Simulation summary

In the lab, ZrGe2 (Cmcm) shows a volume of 17.78 Å³/atom (diffraction). Calculations on ZrGe2 in No. 180 with r2SCAN meta-GGA yield a cell volume per atom of 18.1 Å^3/atom.
Calculations on Ti3Lu2Rb2O10 in No. 7 with r2SCAN meta-GGA yield a cell volume per atom of 13.1 Å^3/atom.
With r2SCAN meta-GGA, we obtain for PtRhAs4 in No. 14 a cell volume per atom of 17.8 Å^3/atom.
Calculations on AlCu6GdSb6F42 in No. 2 with r2SCAN meta-GGA yield a cell volume per atom of 14.2 Å^3/atom.
With r2SCAN meta-GGA, we obtain for In2W2Mo3O10 in P-1 a cell volume per atom of 14.6 Å^3/atom.
Calculations on Ga5BeMg3 in No. 189 with r2SCAN meta-GGA yield a cell volume per atom of 17.0 Å^3/atom.
Calculations on Al2GaN3 in No. 169 with r2SCAN meta-GGA yield a cell volume per atom of 10.7 Å^3/atom.
With r2SCAN+U, we obtain for Fe5CaO9 in No. 14 a cell volume per atom of 10.6 Å^3/atom.
With r2SCAN meta-GGA, we obtain for CoRu15Si16 in Fm-3m a cell volume per atom of 12.3 Å^3/atom.
With r2SCAN meta-GGA, we obtain for InMg2N in No. 194 a cell volume per atom of 18.0 Å^3/atom.
With HSEsol, we obtain for Al6ScCu7O14 in No. 148 a cell volume per atom of 10.1 Å^3/atom.
With HSE06 hybrid DFT, we obtain for SrLaAlTiO6 in R3 a cell volume per atom of 11.3 Å^3/atom.
Calculations on Zr3Si2 in P4/mbm with r2SCAN meta-GGA yield a cell volume per atom of 18.7 Å^3/atom.
Calculations on Sn2Ir2Mg in No. 164 with r2SCAN meta-GGA yield a cell volume per atom of 18.8 Å^3/atom.
Calculations on Ti6Na2C3O6 in No. 12 with r2SCAN meta-GGA yield a cell volume per atom of 11.1 Å^3/atom.
With r2SCAN meta-GGA, we obtain for V7Nb3O20 in No. 1 a cell volume per atom of 10.5 Å^3/atom.
Calculations on PdNi5Nb2 in No. 11 with r2SCAN meta-GGA yield a cell volume per atom of 12.7 Å^3/atom.
With r2SCAN meta-GGA, we obtain for Cu7ZnTa7TcN16 in C2/m a cell volume per atom of 12.4 Å^3/atom.
Calculations on HgNa2SiO4 in No. 7 with r2SCAN meta-GGA yield a cell volume per atom of 14.0 Å^3/atom.
With r2SCAN+rVV10, we obtain for Sr2ZnTaO5F in Pc a cell volume per atom of 12.9 Å^3/atom.
Measurements on Al4CO4 (Cmc21) find a volume of 12.46 Å³/atom (diffraction). Calculations on Al4CO4 in Cc with r2SCAN meta-GGA yield a cell volume per atom of 11.8 Å^3/atom.
Calculations on ReScMnO7 in No. 147 with r2SCAN+U+rVV10 yield a cell volume per atom of 12.7 Å^3/atom.
With r2SCAN meta-GGA, we obtain for CsCa3BiTi3Ta2O16 in P-1 a cell volume per atom of 13.2 Å^3/atom.
With r2SCAN meta-GGA, we obtain for InNiNd in No. 189 a cell volume per atom of 21.4 Å^3/atom.
With HSE06 hybrid DFT, we obtain for ZnMg3O4 in No. 221 a cell volume per atom of 9.4 Å^3/atom.
With HSE06+D3, we obtain for SbSiTe3 in No. 148 a cell volume per atom of 29.8 Å^3/atom.
With r2SCAN meta-GGA, we obtain for Cu3MoAsSe3 in R3m a cell volume per atom of 21.8 Å^3/atom.
Calculations on Ta9Zr4C11 in No. 2 with r2SCAN meta-GGA yield a cell volume per atom of 12.5 Å^3/atom.
Calculations on RuSiAsP in No. 62 with r2SCAN meta-GGA yield a cell volume per atom of 16.4 Å^3/atom.
Calculations on Pb2CaO2Br2 in No. 62 with r2SCAN+rVV10 yield a cell volume per atom of 27.0 Å^3/atom.
Calculations on CsHf12B16Bi7 in No. 156 with r2SCAN+rVV10 yield a cell volume per atom of 17.2 Å^3/atom.
With HSE06 hybrid DFT, we obtain for Al3BeSiAs5 in No. 3 a cell volume per atom of 21.3 Å^3/atom.